Calculations on tetragonal BaSrZrTaO6 in P42/mmc, #131 with SevenNet-0 (machine-learned potential) yield a mean atomic volume of 14 Å^3/atom.
Calculations on tetragonal Fe3InCd2 in P4/mmm, #123 with PBEsol yield a mean atomic volume of 15 Å^3/atom.
Calculations on CSe in Pnma (at 0.5 GPa) with HSE06+D3 yield a mean atomic volume of 29 Å^3/atom.
Calculations on orthorhombic Be2Cd3SSe4 in Imm2, #44 with r²SCAN yield a mean atomic volume of 23 Å^3/atom.
Calculations on CuSiP2 in I-42d with PBEsol yield a mean atomic volume of 18 Å^3/atom.
Calculations on orthorhombic CTe2 (carbon ditelluride) in Pnma, #62 with r²SCAN+D3(BJ) yield a mean atomic volume of 35 Å^3/atom.
With HSE06, we obtain for fluorite neptunia a mean atomic volume of 13 Å^3/atom. As measured, NpO2 (Fm-3m) has a volume of 13.37 Å³/atom (diffraction).
Calculations on orthorhombic MgTiPd4 in Cmmm, #65 with r²SCAN yield a mean atomic volume of 15 Å^3/atom.
Calculations on tetragonal Ag2AlBO4 in I-4, #82 with SevenNet-l3i5 (machine-learned potential) yield a mean atomic volume of 11 Å^3/atom.
With HISS, we obtain for tetragonal NbAu in P4/mmm, #123 a mean atomic volume of 17 Å^3/atom.
With LDA, we obtain for tetragonal Na2IrBr5 in P4/mmm, #123 a mean atomic volume of 29 Å^3/atom.
With PBEsol, we obtain for antiperovskite Sc3InN (+0.5% strain applied along the [001] axis) a mean atomic volume of 17 Å^3/atom. Experimentally, unstrained Sc3InN (Pm-3m) has a volume of 17.60 Å³/atom (diffraction).
With PBEsol, we obtain for trigonal Ru3Ag2Co7 in P3m1, #156 a mean atomic volume of 12 Å^3/atom.
Calculations on monoclinic Si3Ge4 in C2/m, #12 with PET-OMat-S (machine-learned potential) yield a mean atomic volume of 22 Å^3/atom.
Calculations on orthorhombic CaYCo2Ga in Imm2, #44 with PBEsol yield a mean atomic volume of 18 Å^3/atom.
Calculations on trigonal Al2B2P3Sb in P3m1, #156 with r²SCAN+SOC yield a mean atomic volume of 18 Å^3/atom.